Calculated properties

[HSE06] CsRbCaFeH6 (P3m1): mean atomic volume = 18.7 Å³ per atom
[r2SCAN] indium gallium aluminum arsenide InGa3Al3As7 (R3m): Voigt–Reuss–Hill shear modulus = 42.76 GPa, polycrystalline Young's modulus (Hill) = 106.8 GPa, elastic stiffness c11 = 134.9 GPa, elastic stiffness c12 = 42.06 GPa, elastic stiffness c13 = 34.51 GPa
[HSE06+D3(BJ)] NbI5 (niobium(V) iodide) (P-1), external pressure of 8 GPa: calculated energy band gap = 0.64 eV [lab value: NbI5 (phase not stated) at ambient pressure: band gap 1.0 eV]
[r2SCAN] V-W compound V9W4 (R-3m) (remark: doubtful): mean atomic volume = 14.1 Å³ per atom
[PET-OMAD-S (machine-learned potential)] Zr2WHf2C5 (R-3m): E_f = -0.79 eV/atom
[SG4] C12H4N2Te2 (P-1): m_e* = 2.12 m₀
[MS-PBEl] Nb4V4Ru4Al3Ga (P-43m), lattice parameters set to Nb4Mn4Ru4Al3Ga values: density of states within about 0.4 eV of the Fermi energy = 0.235 states/eV per atom, spin polarization around the Fermi energy = -1.40 %, largest local spin magnetic moment μ_spin = 2.262 μ_B
[GFN1-xTB (tight binding)] titanium cobalt nickel silicide TiCo2NiSi5 (P3m1): mean atomic volume = 14.1 Å³ per atom
[BEEF-vdW] rubidium rhodium sulfide RbRhS2 (R3m): bulk modulus K = 60 GPa
[MACE-MPA-0 (machine-learned potential)] iridium aluminum oxide IrAlO4 (I41md), -2% [110] uniaxial strain: strain energy per atom = 1.291 meV per atom, uniaxial stress (+ tensile, − compressive) = -2.026 GPa
[HSE06] YLuH2O2S2 (Pm), +2.4% biaxial strain parallel to (001), zero out-of-plane strain: optical absorption threshold at 10 per micron = 4.716 eV, reflectance at 589 nm = 13.51 %, n at 589 nm = 2.162, k (589 nm) = 0.000, n at 193 nm = 2.484, k (193 nm) = 1.515
[CHGNet 0.3.0 (machine-learned potential)] Al4Se4TeS (Pmm2), (100) biaxial strain, ε = -3%: mean atomic volume = 27.0 Å³ per atom
[OFR2] Cr-Ru compound Cr3Ru (Pm-3n), lattice parameters set to Cr3Co values: magnetization M = 0.00 μB per atom
[PBEsol] InAl3SbAs3 (P3m1) (remark: without LO-TO splitting): maximum zone-center phonon frequency (no LO-TO splitting) = 367 cm^-1
[rVV10] monoclinic benzene (C6H6), external pressure of 3 GPa: calculated E_g (direct) = 3.946 eV
[SCAN] Sn2Ge2Si3 (R3m): mean atomic volume = 24.8 Å³ per atom
[PBEsol] potassium zirconium tantalum oxide K2ZrTaO6 (Fm-3m): density of states within about 0.2 eV of the Fermi energy = 0.513 states/eV per atom
[PET-MAD-S 1.6+D3(BJ) (machine-learned potential)] Ga7P2As3Sb2 (Cm): bulk modulus K = 65 GPa
[GAM] Ba-Ni compound Ba4Ni (Fdd2), (001) biaxial strain, ε = -1%: mean atomic volume = 54.0 Å³ per atom
[PBEsol] In3AlN2As2 (Pm): mean atomic volume = 22.1 Å³ per atom
[PET-OMat-S (machine-learned potential)] ZrRu6Si5 (Cmmm): min. optical phonon freq. at Γ (imag. as negative) = 74.58 cm^-1
[PBEsol] Ti-Nb-Ir-Cu compound Ti2Nb2IrCu (P4/mmm): density of states within about 0.2 eV of the Fermi energy = 0.927 states/eV per atom
[GLLB-SC] Te2SeSO8 (Cm), -0.8% [100] uniaxial strain: calculated energy band gap = 4.93 eV
[HSE06] Ca2TiSnPN3 (Pm), +2.4% biaxial strain parallel to (001), zero out-of-plane strain: calculated energy band gap = 0.80 eV
[LDA] C18H12N2Se2 (P-1) (remark: doubtful: it includes the strain energy of another functional's geometry): E_f = 0.03 eV/atom
[rev-vdW-DF2] calcium lead chloride Ca2PbCl6 (P-31m), +1.5% biaxial strain parallel to (0001), zero out-of-plane strain: strain energy per atom = 1.940 meV per atom, mean biaxial stress (tension positive) = 0.829 GPa
[PBEsol] niobium cobalt nickel silicide Nb2Co3NiSi4 (P-4m2): elastic stiffness c12 = 145.6 GPa, elastic stiffness c13 = 164.1 GPa, elastic stiffness c33 = 361.8 GPa, elastic stiffness c44 = 99.04 GPa, ν_VRH = 0.294, polycrystalline longitudinal sound velocity = 7.074 km s⁻¹
[PET-OMAD-S (machine-learned potential)] Ge6Si5C3 (Cm): Debye characteristic temperature from elastic data = 490.9 K
[OFR2] CoSi2 (cobalt disilicide) (I4/mcm): mean atomic volume = 11.8 Å³ per atom [lab value: CoSi2 (Fm-3m): volume 12.87 Å³/atom (diffraction)]
[HSE06+D3(BJ)] CS2 (R-3c): calculated energy band gap = 3.80 eV
[HISS+SOC] TiSi2-type titanium digermanide: mean atomic volume = 15.4 Å³ per atom [lab value: volume 15.97 Å³/atom (diffraction)]
[MS0] Na2TaVS4 (P-6): E_f = -1.19 eV/atom